Formula & Space group & System & Theory & Remark & Result & experimental value \\
\hline
monoclinic Y$_6$GaAs$_2$Se$_3$ & C2/m & neutral interstitial Ga, 36-site supercell & DFT (r2SCAN) & - & DOS near E$_F$ (about ±0.4 eV) 0.310 states/eV per atom & - \\
tetragonal ScNiCu & I4mm & - & r2SCAN+rVV10 & - & DOS near E$_F$ (about ±0.4 eV) 0.681 states/eV per atom & - \\
rhombohedral ZnAlPS & R3m & (11$\bar{2}$0) slab, 17.2-Å-thick slab & DFT-LDA & - & electron affinity 4.1 eV & - \\
tetragonal CoNi$_2$Si$_3$ & P4/mmm & - & DFT-LDA & - & DOS near E$_F$ (about ±0.4 eV) 0.466 states/eV per atom & - \\
hexagonal Nb$_2$MoN$_3$ & P$\bar{6}$m2 & substitutional C on the N site (site 2 of 3), 1 of 24 replaced & r2SCAN+SOC & - & DOS near E$_F$ (about ±0.4 eV) 0.389 states/eV per atom & - \\
Sc3BC3 & P4/mmm & - & DFT (r2SCAN) & - & V/N 12 Å^3/atom & - \\
hexagonal Zn$_2$Mo$_3$O$_8$ & P6$_3$mc & substitutional Pb on the Zn site (6-fold site), 1 of 4 replaced & hybrid DFT (HSE06) & doubtful: this method may have relaxed the cell to another structure than the given one & calculated widest gap in the density of states around E$_F$ 1.717 eV; calculated HOMO-LUMO gap 1.717 eV & undoped Zn2Mo3O8 (P63mc): band gap = 1.55 eV (single crystal, photoelectrochemical photocurrent spectrum) \\
monoclinic Co$_2$Pt$_2$NiAl & C2/m & (010) slab, 7.4-Å-thick slab & MS-B86bl & - & calculated energy band gap 0.0 eV & - \\